- Ac2NiCoO6 (space group P21/c): r2SCAN+U site magnetic moment (max.) 2.79 μ_B, magnetisation μ_0M 0.48 T
- Sr5Mn2O9 (space group Cm): r2SCAN+U site magnetic moment (max.) 2.54 μ_B, magnetisation μ_0M 0.00 T, FM stabilisation energy against the most favourable competing order -9 meV per magnetic atom
- AgTiF6 (space group P-1): r2SCAN+U site magnetic moment (max.) 0.62 μ_B, magnetisation μ_0M 0.00 T, FM stabilisation energy against the most favourable competing order -5 meV per magnetic atom
- FeRhSb (space group F-43m): PBE site magnetic moment (max.) 3.12 μ_B, magnetisation μ_0M 0.75 T, Fermi-level spin polarization magnitude 54 %, FM stabilisation energy against the most favourable competing order 94 meV per magnetic atom
- hexagonal MnFeP: r²SCAN site magnetic moment (max.) 3.14 μ_B, magnetisation μ_0M 1.53 T, Fermi-level spin polarization magnitude 18 %, FM stabilisation energy against the most favourable competing order 156.9 meV per magnetic atom; vs observed: MnFeP (Pnma): ordered moment 2.6 μB (for Mn)
- LaTiO3 (space group Imma): r²SCAN site magnetic moment (max.) 0.62 μ_B, magnetisation μ_0M 0.19 T, Fermi-level spin polarization magnitude 97 %, FM stabilisation energy against the most favourable competing order 6.6 meV per magnetic atom; vs observed: LaTiO3 (orthorhombic, Pnma): ordered moment 0.46 μB (for Ti); LaTiO3 (phase not stated): saturation moment per atom 0.0014 μB (polycrystal, 4.2 K, weak ferromagnet, approximate value)
- TiFe3P (space group P4/nmm): r2SCAN+rVV10 (remark: the magnetic order is undecided) site magnetic moment (max.) 2.88 μ_B, magnetisation μ_0M 1.42 T, Fermi-level spin polarization magnitude 16 %, FM stabilisation energy against the most favourable competing order 3 meV per magnetic atom
- Ta2W2Ni (space group I4/mmm): PBE site magnetic moment (max.) 0.12 μ_B, magnetisation μ_0M 0.04 T, Fermi-level spin polarization magnitude 8 %, FM stabilisation energy against the most favourable competing order 1 meV per magnetic atom
- TiOBr (space group Pmmn): r²SCAN site magnetic moment (max.) 0.66 μ_B, magnetisation μ_0M 0.00 T, FM stabilisation energy against the most favourable competing order -12 meV per magnetic atom
- FeVO3 (space group P63/mmc): r2SCAN+rVV10 site magnetic moment (max.) 3.84 μ_B, magnetisation μ_0M 0.74 T, Fermi-level spin polarization magnitude 75 %; vs observed: FeVO3 (phase not stated): saturation moment per atom 0.03 μB (4.2 K, at 11 kG, weak net moment, vibrating coil magnetometer)
- Gd3Sc2S7 (space group C2/m): r²SCAN site magnetic moment (max.) 6.98 μ_B, magnetisation μ_0M 0.31 T, Fermi-level spin polarization magnitude 8 %, FM stabilisation energy against the most favourable competing order -4 meV per magnetic atom
- Ni3TeO6 (space group P-1): r2SCAN+U site magnetic moment (max.) 1.71 μ_B, magnetisation μ_0M 0.00 T, FM stabilisation energy against the most favourable competing order -15.7 meV per magnetic atom; vs observed: Ni3TeO6 (R3): ordered moment 2.03 μB (for Ni, neutron powder diffraction)